DFT results

Formula & Space group & System & Method & Remark & Atomic volume [Å³ per atom] & measured \\
\hline
Al$_2$Ga$_2$STe$_5$ & Cm & - & DFT-PBEsol & - & 29 & - \\
Ta$_4$Ru$_2$NiAl$_9$ & P4mm & - & r2SCAN+SOC & - & 15 & - \\
Ni$_4$In$_5$ & I4/mmm & - & MACE-MPA-0 (machine-learned potential) & - & 17 & - \\
Ba$_2$PbSn$_2$O$_7$ & I4/mmm & pressure: 10 GPa & GAM & - & 15 & - \\
Ga$_8$TeSe$_4$S$_3$ & P3m1 & (0001) in-plane biaxial strain of -2.4% & rev-vdW-DF2 & - & 24 & - \\
ScInS$_2$ & P6$_3$/mmc & (10$\bar{1}$0) in-plane biaxial strain of -0.5% & DFT-HSE06 & - & 22 & - \\
C4N5Se3 & P-1 & +1% biaxial strain in the (001) plane & rVV10 & - & 15 & - \\
CaP$_2$GeO$_6$ & R$\bar{3}$ & - & DFT-r2SCAN & doubtful: the cell's symmetry or starting geometry may have kept it from a lower structure & 14 & - \\
RuZn$_4$Cd$_2$ & I4/mmm & - & r2SCAN+rVV10 & - & 17 & - \\
Mn$_2$N (dimanganese nitride) & Pnnm & (001) in-plane biaxial strain of -1% & PET-OMat-S (machine-learned potential) & - & 10 & - \\
tetragonal barium titanium oxide & P4mm & - & PET-OMat-S (machine-learned potential) & - & 14 & volume 12.86 Å³/atom (diffraction) \\
Ba$_4$SbTe$_2$Br & I4/mmm & - & PET-OMAD-S+D3(BJ) (machine-learned potential) & - & 39 & - \\
cubic Hf3N4 & I-43d & - & DFT-PBEsol & - & 11 & volume 10.75 Å³/atom (diffraction) \\
Sr6SSe3Te2 & C2/m & - & SevenNet-l3i5 (machine-learned potential) & - & 33 & - \\
InGa$_4$As$_5$ & Cm & - & DFT-r2SCAN & - & 24 & - \\
SiS2 & I4/mcm & - & SCAN+rVV10 & - & 26 & SiS2 (I-42d): volume 21.34 Å³/atom (diffraction) \\
ZrCo5 & F-43m & -1.2% uniaxial strain along [111] & DFT-PBEsol & - & 12 & - \\
Ga$_3$AlN$_3$Sb & Pm & - & DFT-r2SCAN & - & 16 & - \\
Ti$_5$Mo$_4$Al & P4/mmm & - & DFT-HSE06 & - & 16 & - \\
C$_5$H$_4$N$_2$O$_3$Se$_2$ & P$\bar{1}$ & - & HSE06+D3 & - & 12 & - \\
SbSO & I4/mmm & - & DFT-r2SCAN & - & 17 & - \\
FeGa$_3$ (iron trigallide) & P4$_2$/mnm & under uniaxial strain of +1.5% in the [100] direction & MACE-MPA-0+D3(BJ) (machine-learned potential) & - & 15 & unstrained FeGa3 (P42/mnm): volume 16.12 Å³/atom (diffraction) \\
LiSr$_2$RuO$_6$ & I4/m & - & WC & doubtful & 12 & - \\
TlPtBiO$_6$ & P312 & (10$\bar{1}$0) in-plane biaxial strain of +0.8% & DFT-PBEsol & - & 13 & - \\